How well do first-principles methods describe CsTe2O6 (R-3m)?

Lattice constant a
- expt.: 7.279 Å (298 K, neutron powder diffraction)
- expt.: 7.269 Å (110 K, diffraction)
- calculated, PBEsol: 7.344 Å
- calculated, PBE: 7.43 Å
- calculated, r2SCAN: 7.317 Å

Band gap
- expt.: 1.36 eV (powder, diffuse reflectance)
- calculated, GW (G₀W₀@r²SCAN): 1.67 eV
- calculated, LDA: 0.35 eV
- calculated, rSCAN: 0.56 eV
- calculated, PBEsol: 0.44 eV
- calculated, AM05: 0.43 eV
- calculated, DD-r²SCANH with spin-orbit coupling: 1.82 eV
- calculated, r²SCAN+D4: 1.00 eV
- calculated, HSE06: 1.53 eV
- calculated, PBE: 0.39 eV
- calculated, r²SCAN+D3(BJ): 0.59 eV
- calculated, HSE06 with spin-orbit coupling: 1.59 eV
- calculated, r2SCAN: 0.96 eV
- calculated, QSGW with the vertex: 2.17 eV

Lattice constant c
- expt.: 18.303 Å (110 K, diffraction)
- expt.: 18.3 Å (298 K, neutron powder diffraction)
- expt.: 18.332 Å
- calculated, PBEsol: 18.32 Å
- calculated, PBE: 18.52 Å
- calculated, r2SCAN: 18.37 Å

Volume
- expt.: 15.55 Å³/atom (298 K, diffraction)
- calculated, r2SCAN: 15.78 Å³/atom
- calculated, HSE06: 15.7 Å³/atom
- calculated, PBE: 16.39 Å³/atom
- calculated, r²SCAN+D4: 15.67 Å³/atom
- calculated, PBEsol: 15.85 Å³/atom